DFT results

Sr (space group Fm-3m, #225) by r²SCAN+D3(BJ) → polycrystalline Poisson's ratio ν (Hill average) 0.288, longitudinal sound speed in the polycrystalline material 2.813 km s⁻¹, vt (polycrystal) 1.536 km s⁻¹, Debye temperature from elastic wave velocities 133.8 K [measured: Poisson's ratio 0.28 (fcc, polycrystal), longitudinal speed of sound 2780 m/s (293 K), transverse speed of sound 1530 m/s (fcc, 298 K), Debye temperature 147 K (compiled low-temperature limit)]
Sr3In (space group Fm-3m, #225) by DFT-PBE → polycrystalline Poisson's ratio ν (Hill average) 0.303
Al4Sb3As (space group P-43m, #215) by DFT-PBEsol (remark: doubtful) → polycrystalline Poisson's ratio ν (Hill average) 0.273
KCl (space group Pm-3m, #221) by DFT (LDA) → polycrystalline Poisson's ratio ν (Hill average) 0.267, longitudinal sound speed in the polycrystalline material 4.469 km s⁻¹, vt (polycrystal) 2.518 km s⁻¹, Debye temperature from elastic wave velocities 289.8 K [measured: KCl (phase not stated): Debye temperature 235 K (calorimetric, from heat capacity at 2.5 K, low-temperature heat capacity); KCl (rock salt, Fm-3m): Poisson's ratio 0.278 (295 K, Hill average from single-crystal elastic constants, ultrasonic pulse), longitudinal speed of sound 3.946 km/s (298 K, Hill average from single-crystal elastic constants, ultrasonic pulse), transverse speed of sound 2.183 km/s (single crystal, 297 K, Hill average of single-crystal elastic constants, resonance)]